Task: estimate the TM result for MnP-type palladium monosilicide (Pnma, no. 62).
Answer: volume 14.5 Å³ per atom
In experiments on it, the volume is 14.51 Å³/atom (diffraction).

Task: estimate the DFT-PBEsol result for orthorhombic ordered YSc0.5Al0.5N2 (Pmmm, no. 47).
Answer: volume 12.4 Å³ per atom

Task: estimate the PET-OMat-S (machine-learned potential) result for trigonal CsGaNH (P3m1, no. 156).
Answer: volume 17.0 Å³ per atom

Q: What does PET-OMAD-S (machine-learned potential) give for Ag3InGa2O6 (C2/m)?
A: The volume is 12.8 Å³ per atom.

Task: estimate the SevenNet-0 (machine-learned potential) result for MgYIr2Ga2 (P-3m1).
Answer: volume 17.8 Å³ per atom

Q: What does r²SCAN+rVV10 give for ReTe2 (P-6m2)?
A: The volume is 27.4 Å³ per atom.

Q: What does DFT (r2SCAN) give for hexagonal ZrZnCu (P-6m2, no. 187)?
A: The volume is 15.8 Å³ per atom.

Task: estimate the GFN1-xTB (tight binding) result for monoclinic ordered Si0.5Ge0.5 (C2/m, no. 12) (at 2 GPa).
Answer: volume 22.6 Å³ per atom

Task: estimate the r²SCAN+D4 result for MgZnSiO4 (Cmc21).
Answer: volume 8.7 Å³ per atom

Task: estimate the PET-OMat-S (machine-learned potential) result for gamma-tungstic oxide (-2% uniaxial strain along [100]).
Answer: volume 13.9 Å³ per atom
In the lab, unstrained WO3 (P21/c) shows a volume of 13.24 Å³/atom (diffraction).

Task: estimate the hybrid DFT (HSE06) result for cubic Ba6HfO8 (Fm-3m, no. 225).
Answer: volume 20.6 Å³ per atom

Task: estimate the hybrid DFT (HSE06) result for LiRh6Si4 (P-6m2).
Answer: volume 13.8 Å³ per atom